formula, symmetry, theory, computed electronic band gap [eV], measured
Pb2O3, R3c, HSE06, 1.19, -
H-lanthanum orthoborate, -, HSE06, 6.28, -
9R-carborundum, -, HSE06, 3.18, SiC (6H): band gap = 3.02 eV (below 5 K)
Br1 Ge3 Sc2, Cmcm, r²SCAN+rVV10, 0.00, -
Hg1 K2 O4 Si1, I-4, HSE06, 3.26, -
Cl1 Eu1 I1, Pmmn, r²SCAN+rVV10, 1.27, -
gallium orthovanadate, I-4, HSE06, 4.99, -
Na₈Li₂H(CH₃)(CN₂)₄, P-1, HSE06, 4.93, -
I1 Na1 S5 Zn5, Pca2₁, HSE06, 3.57, -
PbO, Cmcm, HSE06, 2.65, "PbO (tetragonal alpha-PbO, P4/nmm): band gap = 1.9 eV (optical measurement)"
actinium aluminum nitride (AcAl₂N₃), Cmc2₁, HSE06, 3.34, -
cadmium oxyorthosilicate, P4₂/mcm, G0W0 with spin-orbit coupling, 1.75, -
potassium bismuth niobium oxide (K₁₂BiNb₃O₁₆), R3m, HSE06, 3.49, -
discandium trisulfide, C2/m, HSE06, 2.13, "Sc2S3 (Fddd): band gap = 2.53 eV (powder, diffuse reflection spectroscopy)"
yttrium bismuth oxide (YBiO₄), P2/c, r2SCAN, 1.15, -
iron diboride, Pmma, r2SCAN, 0.00, -